[PW91] demicheleite-(I) (bismuth sulfide iodide), (010)-oriented surface, 6.2 Å thin film: calculated band gap = 1.50 eV; vs experiment: bulk BiSI (Pnma): band gap = 1.5 eV (powder, room-temperature diffuse reflectance)
[HSE06@PBE] aluminium tantalate (AlTaO4) (#12), (100)-oriented surface, 17.4 Å thin film: ionization energy = 8.91 eV
[vdW-DF-C09] MgHg2, thin (001)-oriented layer, around 14 Å in thickness, indices relative to the ordered structure's axes: density of states within about 0.2 eV of the Fermi level = 0.365 states/eV per atom
[GGA-PBEsol] Au3CuSn4(10-10) slab (#164), 7.4 Å thin film: work function = 4.29 eV
[GGA-PBE] beta-cobalt monoaluminide(110) slab, 8.1 Å thin film: surface energy = 2.17 J/m2
[PBE0] kalsilite (KAlSiO4) (#173): calculated widest gap near the Fermi level = 7.120 eV, calculated gap between filled and empty levels = 7.120 eV
[PBE+D3(BJ)] VSnS4 (#10), 2D sheet, 3L: mean distance to the nearest neighbour = 2.396 Å, height between the outermost atoms = 13.88 Å, mean spacing of the layers = 5.485 Å
[GGA-PBEsol] calcium gallium sulfide (CaGa2S4) (#66), neutral point defect Ga_Ca, 28-atom supercell: calculated widest gap near the Fermi level = 1.881 eV, calculated gap between filled and empty levels = 0.000 eV; vs experiment: undoped CaGa2S4 (orthorhombic, Fddd): band gap = 4.2 eV